SrTiO3 [P4mm]
functional: AM05
ΔE relative to Pm-3m: -0.48 meV/atom

Cs2NaYCl6 [Fm-3m]
functional: DFT-PBEsol
ρ: 3.240 g/cm3
mean nearest-neighbor separation: 2.848 angstrom
unit-cell edge length a: 10.66 angstrom
average distance from the Cl site to its 2 nearest neighbors: 2.664 angstrom
experimental value: a = 10.732 Å (X-ray powder diffraction)

Sr2CP2Cl2 [C2/m], -1% biaxial strain in the (001) plane
functional: GLLB-SC
remark: doubtful
average electron effective mass: 3.55 m0

RuWO5 [Amm2]
functional: DFT-PBE
DOS near EF (about ±0.2 eV): 0.248 states/eV per atom

hexagonal diamond Si [P63/mmc]
functional: WC
calculated bandgap energy: 0.31 eV
experimental value: band gap = 1.2 eV (4-layer polytype, optical transmission)

CaCdBe6S8 [P-42m]
functional: rSCAN
calculated bandgap energy: 3.40 eV

K2IrF6 [P-3m1]
functional: DFT-PBEsol
ρ: 4.817 g/cm3
mean nearest-neighbor separation: 2.140 angstrom
unit-cell edge length a: 5.773 angstrom
lattice parameter c: 4.592 angstrom
average distance from the Ir site to its 6 nearest neighbors: 1.952 angstrom
experimental value: a = 5.789, c = 4.651 Å (diffraction)

In4Sb3N [P-43m]
functional: AM05
ΔEf: 0.10 eV atom⁻¹

W6AlSiC4 [P-6m2], +2% uniaxial strain along [1-100]
functional: DFT-PBEsol
unit-cell edge length a: 3.107 angstrom
lattice parameter c: 17.74 angstrom
ρ: 13.68 g/cm3
mean nearest-neighbor separation: 2.218 angstrom
minimum first-shell distance around W: 2.088 angstrom
longest W–neighbour distance in the first coordination sphere: 2.217 angstrom

rock-salt RbI [Fm-3m], at 3 GPa
functional: PBE0@PBE
calculated bandgap energy: 5.94 eV
experimental value: RbI (rocksalt, Fm-3m) at ambient pressure: band gap = 6.1 eV

Co2NiPt3 [P-3m1]
functional: EAM (force field)
elastic stiffness c44: 37.63 GPa
Poisson's ratio from the Hill-averaged bulk and shear moduli: 0.416
longitudinal sound speed in the polycrystalline material: 4.049 km s⁻¹
polycrystalline shear wave velocity: 1.538 km s⁻¹
Debye temperature ΘD from the average sound velocity: 224.5 K

TbNi4Si [Cmmm], +0.5% biaxial strain in the (001) plane
functional: DFT-PBE
unit-cell edge length a: 5.101 angstrom
b: 8.216 angstrom
lattice parameter c: 3.944 angstrom
ρ: 8.474 g/cm3
mean nearest-neighbor separation: 2.455 angstrom
minimum first-shell distance around Si: 2.360 angstrom
experimental value: TbNi4Si (Cmmm): a = 5.048, b = 8.205, c = 3.942 Å (1.5 K, neutron powder diffraction, on the paper's own axes)

AlBN2 [R3m], -2% biaxial strain in the (0001) plane
functional: DFT-PBEsol
energy difference ΔE with respect to the unstrained lattice: 12.71 meV/atom
half-trace of the in-plane stress tensor (compression negative): -12.64 GPa

wurtzite BAs [P6_3mc]
functional: hybrid DFT (HSE06)
calculated bandgap energy: 1.80 eV
experimental value: BAs (zincblende, F-43m): band gap = 1.82 eV

TiWO5 [Amm2], +4.5% shear strain between [100] and [010]
functional: DFT-PBEsol
DOS near EF (about ±0.2 eV): 0.088 states/eV per atom
energy difference ΔE with respect to the unstrained lattice: 5.302 meV/atom
tangential stress: 2.910 GPa

Lu4Ti3O12 [R-3], at 16 GPa
functional: rev-vdW-DF2
calculated bandgap energy: 2.68 eV

PtNiGe [Pmn2_1]
functional: optB88-vdW
cell volume per atom: 14.7 A^3/atom

FeTaSe4 [P-6m2]
functional: rev-vdW-DF2
unit-cell edge length a: 3.389 angstrom
lattice parameter c: 12.30 angstrom
ρ: 7.498 g/cm3
mean nearest-neighbor separation: 2.509 angstrom

CaCd2P2 [P-3m1], -2% biaxial strain in the (0001) plane
functional: HSE06@PBE
calculated bandgap energy: 1.69 eV
experimental value: unstrained CaCd2P2 (P-3m1): band gap = 1.58 eV (powder, photoluminescence)

NbSi2 [P6/mmm]
functional: r²SCAN+rVV10
DOS near EF (about ±0.2 eV): 0.486 states/eV per atom

neighborite (NaMgF3)
functional: HSE06@PBE
calculated minimum direct band gap: 9.236 eV

CrNbF6 [I4/mmm]
functional: PBE+U
net magnetic moment μ: 0.38 μ_B/atom

MoAlB MAB phase
functional: rev-vdW-DF2
DOS near EF (about ±0.2 eV): 0.236 states/eV per atom

AlB2-type TiB2 [P6/mmm], -2% biaxial strain in the (11-20) plane
functional: DFT-PBEsol
softest optical mode frequency at q = 0 (negative if unstable): 538.0 1/cm